Simulation summary

Compound; Symmetry; System; Functional; Remark; Result; experiment
Sc5SbP3Se; Cm, No. 8; -; PBEsol; -; "DOS within ~0.4 eV of EF 0.240 states/eV per atom; mixing enthalpy with respect to I4/m Sc5Sb4Se and I4/m Sc5P4Se 40.07 meV atom⁻¹"; -
IrTi3O; I4/mcm, No. 140; neutral interstitial H, 30-atom cell, from the pure elements; MACE-MPA-0 (machine-learned potential); -; formation energy E_f -0.30 eV; -
AgNiSr3; P-1, No. 2; neutral missing Ni atom, 30-atom cell; vdW-DF2; -; DOS within ~0.4 eV of EF 0.856 states/eV per atom; -
LuRb3F6; C2/m, No. 12; (010) surface, 13.1 Å film; r2SCAN; -; E_vac − E_CBM 1.22 eV; -
NbLiTe2; P63/mmc, No. 194; neutral antisite Li on the Nb sublattice, 32-atom cell, from the pure elements; MACE-MPA-0 (machine-learned potential); -; formation energy E_f 0.08 eV; -
AuCa2O2Br; R-3m, No. 166; (11-20) surface, 7.5 Å film; MGGAC; -; E_vac − E_CBM 1.60 eV; -
Ta2NiS6; C2/m, No. 12; nanosheet, 2 layers; r2SCAN+D3(BJ); doubtful; work function 5.68 eV; -
rhombohedral InSe; -; Be replacing In (site 1 of 2), 1 in 14; HSE06+D3(BJ); -; "calculated largest energy gap near the Fermi level 0.587 eV; calculated highest occupied to lowest unoccupied eigenvalue gap 0.000 eV"; undoped InSe (γ, R3m): band gap 1.29 eV
Zn4PdIr2; I4/mmm, No. 139; Cu replacing Pd, 1 in 4; r2SCAN+SOC; -; DOS within ~0.4 eV of EF 0.271 states/eV per atom; -
VNa3Br6; C2, No. 5; (100) surface, 6.7 Å film; r2SCAN; doubtful: the cells may differ in a second way, such as a distortion that only some of them made, so their differences needn't come from the stated change; ionization potential 6.05 eV; -
HfTi4C2N3; C2/m; -; HSE06; -; DOS within ~0.4 eV of EF 0.256 states/eV per atom; -
Cd5PbSe6; R3, No. 146; neutral native Se interstitial, 24-atom cell, from the pure elements; r2SCAN+rVV10; -; formation energy E_f 0.89 eV; -
ZnCaAsH; R-3m, No. 166; -; PBEsol; -; "hole effective mass (harmonic mean over directions) 0.258 m_0; Hill shear modulus 43.85 GPa; polycrystalline Young's modulus (Hill) 105.5 GPa; second-order elastic constant C11 129.9 GPa; second-order elastic constant C12 36.22 GPa"; -
ZnGa2SSe3; P1; Hg substituting for Zn, 1 in 5; HSE06; -; "calculated largest energy gap near the Fermi level 2.525 eV; calculated highest occupied to lowest unoccupied eigenvalue gap 2.525 eV"; -
CuRaB2O5; C2, No. 5; neutral native Cu interstitial, 27-atom cell; HSE06; doubtful; "calculated largest energy gap near the Fermi level 1.900 eV; net spin magnetic moment per cell 2 μ_B"; -
Ag6Ca5Sr; P2/m, No. 10; -; HSE12s; -; DOS within ~0.4 eV of EF 0.598 states/eV per atom; -
PtZrSi; Pnma, No. 62; -; PET-OMat-S (machine-learned potential); -; volume per atom 16.5 Å³ per atom; volume 16.17 Å³/atom (295 K, diffraction)
Pt4ZrHfSc2La2; C222, No. 21; -; PBEsol; -; "DOS within ~0.4 eV of EF 0.821 states/eV per atom; Hill shear modulus 29.21 GPa; polycrystalline Young's modulus (Hill) 80.84 GPa; Γ-point frequency of the computational cell's topmost phonon branch 276.9 cm-1; mixing enthalpy with respect to I-4m2 LaScHfPt2 and I-4m2 LaScZrPt2 -0.473 meV atom⁻¹; Poisson's ratio from the Hill-averaged bulk and shear moduli 0.384"; -
PtTe; P63/mmc, No. 194; (10-10) surface, 14.6 Å film; r2SCAN; -; DOS within ~0.2 eV of EF 0.526 states/eV per atom; -
Zr2CrN3; Immm; -; MACE-MPA-0 (machine-learned potential); -; formation energy per atom -1.25 eV/atom; -
PdRhFe; P4/nmm, No. 129; -; BLYP; -; magnetic moment 1.07 Bohr magnetons per atom; -
Sc3Pd2Cu; P4/mmm; (110) surface, 4.6 Å film; r2SCAN; -; surface energy σ 1.29 J m-2; -
TiHf2Se4Te2; Cm, No. 8; nanosheet, 1 layer; optB88-vdW; doubtful: it includes the strain energy of another functional's geometry; formation energy per atom -1.06 eV/atom; -
RbBC4N4; I41/a, No. 88; Si replacing B, 1 in 4; r2SCAN; -; substitution energy E_sub 2.66 eV; -